DFT (LDA) gives AlAu₂Hf (Fm-3m, no. 225) an atomic volume of 16.9 A^3/atom.
PET-OMat-S (machine-learned potential) gives HfPtSi (F-43m, no. 216) (under biaxial strain of -1.2% in the (001) plane) an atomic volume of 18.6 A^3/atom. As measured, unstrained HfPtSi (Pnma) has a volume of 15.91 Å³/atom (diffraction).
PET-MAD-S 1.6 (machine-learned potential) gives Ta (tantalum) (Im-3m, no. 229) an atomic volume of 18.1 A^3/atom. In experiments on it, the volume is 18.06 Å³/atom (diffraction).
rSCAN gives zinc-blende beryllium telluride an atomic volume of 22.6 A^3/atom.
DFT-r2SCAN predicts that B2 AgMg (Pm-3m, no. 221) has an atomic volume of 18.0 A^3/atom. Experimentally, it has a volume of 16.85 Å³/atom (diffraction).
GFN1-xTB (tight binding) gives ordered Si₀.₅Ge₀.₅ (P-6m2, no. 187) (under biaxial strain of -2.4% in the (10-10) plane) an atomic volume of 22.5 A^3/atom.
MACE-MPA-0 (machine-learned potential) predicts that AgAl₂Cu (Pmm2, no. 25) has an atomic volume of 15.1 A^3/atom.
vdW-DF2 gives fcc La (Fm-3m) an atomic volume of 40.5 A^3/atom. Measurements on it find a volume of 37.13 Å³/atom (diffraction).
DFT-r2SCAN gives AuLuSn (P6₃mc, no. 186) an atomic volume of 22.7 A^3/atom. Experiment gives AuLuSn (F-43m) a volume of 23.58 Å³/atom (diffraction).
PET-OMat-S (machine-learned potential) predicts that AuIn₂ (Fm-3m, no. 225) has an atomic volume of 24.5 A^3/atom. In the lab, it shows a volume of 22.91 Å³/atom (diffraction).
DFT-PBEsol predicts that LaTe (lanthanum monotelluride) (P6₃/mmc, no. 194) has an atomic volume of 33.3 A^3/atom. As measured, LaTe (Fm-3m) has a volume of 33.22 Å³/atom (diffraction).
DFT-PBE predicts that RuB2-type osmium diboride (under biaxial strain of -1.2% in the (010) plane) has an atomic volume of 9.1 A^3/atom. Measurements on unstrained OsB2 (Pmmn) find a volume of 9.18 Å³/atom (diffraction).